Computed values

* GaSH (space group P1): r2SCAN+D3(BJ) volume per atom 19 Å³ per atom
* rock-salt NbC (space group Fm-3m): HISS volume per atom 11 Å³ per atom; vs observed: volume = 11.16 Å³/atom (diffraction)
* Hg1 Pb1 Se2 (space group P-3m1): PET-OMAD-S (machine-learned potential) volume per atom 26 Å³ per atom
* SrCu2O3 (space group Cmmm), -3% uniaxial strain along [001]: GGA-PBEsol volume per atom 13 Å³ per atom
* Cd1 Ni1 O1 S1 (space group P4/nmm): BLYP volume per atom 17 Å³ per atom
* ZrNbC2 (space group P-3m1): LDA volume per atom 12 Å³ per atom
* As4 Hf3 O2 Zr1 (space group Amm2): GGA-PBEsol volume per atom 27 Å³ per atom
* Cr4AlGa (space group Cmmm): PET-OMat-S (machine-learned potential) volume per atom 13 Å³ per atom
* Ag8Pb (space group I4/mmm): vdW-DF2 volume per atom 22 Å³ per atom
* Cd1 I3 (space group C2): GGA-PBEsol volume per atom 43 Å³ per atom
* Br4 Cl2 Ge3 (space group P-3m1): rev-vdW-DF2 volume per atom 28 Å³ per atom
* Al1 In1 O2 Sr6 (space group Fm-3m), +1.5% isotropic strain within the (001) plane: PET-MAD-S 1.6 (machine-learned potential) volume per atom 29 Å³ per atom
* Ga3AlSe2S2 (space group P3m1): rev-vdW-DF2 volume per atom 23 Å³ per atom
* Nb2W3TiC6 (space group P4mm): GGA-PBEsol volume per atom 10 Å³ per atom
* B3 K1 S5 (space group P1): r²SCAN volume per atom 21 Å³ per atom
* Al7 Co2 Mn2 (space group C2/m), -1% isotropic strain within the (001) plane: r²SCAN volume per atom 13 Å³ per atom